{"formula": "CoCu5", "sg": "#65", "xc": "DFT (r2SCAN)", "total magnetic moment per atom [μB per atom]": 0.3}
{"formula": "ZrCoNiSi2", "sg": "#119", "case": "+2% uniaxial strain along [001]", "xc": "LAK", "total magnetic moment per atom [μB per atom]": 0.3}
{"formula": "ZrTaFeAl3", "sg": "#160", "xc": "DFT (PBEsol)", "total magnetic moment per atom [μB per atom]": 0.3}
{"formula": "MnCd3Se4", "sg": "#111", "case": "on the lattice of MnHg3Se4", "xc": "HISS", "total magnetic moment per atom [μB per atom]": 0.0}
{"formula": "Ba2RuTlO6", "sg": "#225", "case": "on the lattice of Ba2RuAlO6", "xc": "DFT (LDA)", "total magnetic moment per atom [μB per atom]": 0.3}
{"formula": "GdLiO2", "sg": "#166", "xc": "DFT (r2SCAN)", "total magnetic moment per atom [μB per atom]": 1.8}
{"formula": "Ti4CoAg", "sg": "#123", "xc": "DFT (PBEsol)", "total magnetic moment per atom [μB per atom]": 0.1}
{"formula": "LaMnSi2", "sg": "#63", "xc": "DFT (LDA)", "total magnetic moment per atom [μB per atom]": 0.5, "lab value": "net moment = 0.45 μB/atom (extrapolated to infinite field, at 4.2 K, by magnetic measurements, on a polycrystal)"}
{"formula": "V3PtS3Se5", "sg": "#156", "case": "on the lattice of Sn3PtS3Se5", "xc": "rVV10", "total magnetic moment per atom [μB per atom]": 0.3}
{"formula": "La2NdYPd4", "sg": "Cm", "xc": "DFT (PBEsol)", "total magnetic moment per atom [μB per atom]": 0.5}
{"formula": "BaCu3O4", "sg": "Cmmm", "case": "+2% biaxial strain in the (010) plane", "xc": "PBEsol+D3(BJ)", "total magnetic moment per atom [μB per atom]": 0.1}
{"formula": "CsOsF6", "sg": "#148", "xc": "DFT (PBEsol)", "total magnetic moment per atom [μB per atom]": 0.4}